MACE-MPA-0 (machine-learned potential) run on VIrCo (P6_3/mmc) (remark: without LO-TO splitting) finished: top optical phonon = 222 cm⁻¹
HSE12s run on Ru3Ga (Fm-3m) (remark: without LO-TO splitting) finished: top optical phonon = 214 cm⁻¹
HSE06+D3(BJ) run on carbon bisulfide (CS2) (R-3c), pressure: 2 GPa (remark: without LO-TO splitting) finished: top optical phonon = 1606 cm⁻¹ [expt.: CS2 (Cmce) at ambient pressure: highest zone-centre phonon 1530 cm⁻¹ (ATR infrared)]
rVV10 run on AuNO2F6 (P2/m), at 0.5 GPa (remark: without LO-TO splitting) finished: top optical phonon = 2310 cm⁻¹